| Compound | Symmetry | Case | Functional | Result | measured |
|---|---|---|---|---|---|
| B5NAs2Sb2 | R3m | - | PBEsol | calculated VBM–CBM gap 0.00 eV | - |
| tetragonal Al1 Hg2 Li1 Se4 | I-4, #82 | - | LDA | calculated VBM–CBM gap 0.85 eV | - |
| monoclinic C14H24CoN2O15P4 | C2/c, #15 | - | r2SCAN+rVV10 | V/N 9.3 Å3/atom | volume 9.67 Å³/atom (293 K, diffraction) |
| monoclinic Co5 Ni5 Pd2 | C2/m, #12 | -3% (010) biaxial strain | SOGGA | N(E) within ~0.4 eV of EF 1.179 states/eV per atom; spin polarization near the Fermi level -66.47 %; highest spin magnetic moment among all atomic sites 1.769 μ_B | - |